First-principles data

crystal & symmetry & system & method & calculated band-gap energy [eV] & experimental value \\
\hline
Na2AgAsSe4 & No. 82 & on the lattice of Na2AgAsS4 & r2SCAN+D3(BJ) & 0.6 & - \\
CdTiBr6 & R-3 & - & HSE06 hybrid DFT & 2.2 & - \\
V2GaC & P63/mmc & +3.6% uniaxial strain along [11-20] & DFT-LDA & 0.0 & - \\
Cs4HgP2 & No. 166 & - & PBE0 & 2.0 & - \\
Ti6PtPd & Pm-3 & - & WC & 0.0 & - \\
BaZrAs2O8 & No. 12 & - & evGW@r2SCAN & 7.6 & - \\
TiPdAu2 & No. 59 & - & HSE06 hybrid DFT & 0.0 & - \\
Ta5Mo & C2/m & on the lattice of V5Mo & DFT-LDA & 0.0 & - \\
InAl3P2Sb2 & No. 8 & - & r2SCAN meta-GGA & 1.1 & - \\
PbSn2Te3 & No. 71 & - & r2SCAN+rVV10 & 0.3 & - \\
Sr2CuInO3S & P4/nmm & +0.8% biaxial strain in the (001) plane & DFT (PBEsol) & 0.7 & unstrained Sr2CuInO3S (P4/nmm): band gap 2.29 eV (powder, diffuse reflectance) \\
WC-type MoN & P-6m2 & - & SCAN+rVV10 & 0.0 & MoN (phase not stated): band gap 0 eV (a metal, no gap) \\
NbMoV2C2 & No. 99 & - & HSE06 hybrid DFT & 0.0 & - \\
Ga3AlP2Sb2 & No. 160 & - & HSE06 hybrid DFT & 0.3 & - \\
rock-salt InAs & Fm-3m & -1.5% uniaxial strain along [110] & r2SCAN meta-GGA & 0.0 & unstrained InAs (cubic, F-43m): band gap 0.36 eV (300 K) \\
Hf3TiRh4As4 & P-43m & - & HSE06 hybrid DFT & 1.4 & - \\
Pb7Ge9 & P3m1 & on the lattice of Sn7Ge9 & HISS+SOC & 0.0 & - \\
MgPb2S3 & Immm & - & HSE06 hybrid DFT & 1.2 & - \\
MgCd2ZnSe4 & Pm & - & evGW@r2SCAN & 2.5 & - \\
CaAsH & No. 11 & on the lattice of SrAsH & HSE06 hybrid DFT & 1.5 & - \\
MgCd2STe2 & C2 & - & PBEsol0+SOC & 1.6 & - \\
Sr2PtSe & No. 123 & on the lattice of Ba2PtSe & DD-RSH-CAM & 2.0 & - \\
Pt2Al3 & No. 164 & - & DFT-LDA & 0.0 & - \\
W5Mo4 & No. 139 & at 10 GPa & HSE06 hybrid DFT & 0.0 & - \\